Computed values

Compound & Symmetry & System & experimental value & Method & Remark & Result \\
\hline
SrRaBr$_{4}$ & R$\bar{3}$m & neutral Ra vacancy (VRa), 24-atom cell & - & MS0 & - & cell spin magnetic moment 1.995 μB; highest spin moment of any atom 0.256 μB \\
Au$_{3}$Pd & P6$_{3}$/mmc & - & Au3Pd (alloy, Fm-3m): formation enthalpy -0.082 eV/atom (298 K, direct reaction calorimetry) & r2SCAN+SOC & doubtful: it includes the strain energy of another functional's geometry & ΔE$_{f}$ -0.1 eV/atom \\